Calculated properties

## MnScF6 [C2/m, No. 12]
r2SCAN results
remark: the magnetic order is undecided
largest atom-resolved magnetic moment: 3.29 Bohr magnetons
volume magnetization μ0M: 0.31 T
magnetic energy difference ΔE = E_other − EFM (lowest-energy other order): 0.0 meV per magnetic atom

## Si9Sb [R3m, No. 160]
r2SCAN+rVV10 results
calculated bandgap: 0.59 eV

## FeTi2VO7 [P-1, No. 2]
r2SCAN+U results
density ρ: 4.54 g cm⁻³
energy relative to competing phases: 26 meV/atom

## BeInAlTe4 [I-4, No. 82]
HSE06 results
calculated bandgap: 1.80 eV

## As2I4·H2O [P1, No. 1]
r2SCAN+D4 results
density ρ: 4.03 g cm⁻³
energy relative to competing phases: 58 meV/atom

## NaPS3 [R-3, No. 148]
r2SCAN, on the structure from HSE06, of the electrons alone, at long wavelengths results
refractive index from the r2SCAN meta-GGA: 2.628
r2SCAN birefringence: 0.833

## Li2CoF4 [Cmmm, No. 65]
r2SCAN+rVV10 results
mean atomic volume: 10.2 Å3/atom

## Lu2SeF4 [P4_2/mnm, No. 136]
r2SCANh results
mean atomic volume: 13.4 Å3/atom

## K2NaInP2 [Ibam, No. 72]
PBE results
mean atomic volume: 28.1 Å3/atom
lab value: volume = 27.34 Å³/atom (diffraction)

## La2InSe4Cl [Pbam, No. 55]
r2SCAN+rVV10 results
net magnetic moment μ: 0.00 μB per atom

## Ca2Cu6P5 [I4/mmm, No. 139]
r2SCAN results
net magnetic moment μ: 0.00 μB per atom

## AcCuCl4 [P-6, No. 174]
r2SCAN+rVV10 results
mean atomic volume: 25.8 Å3/atom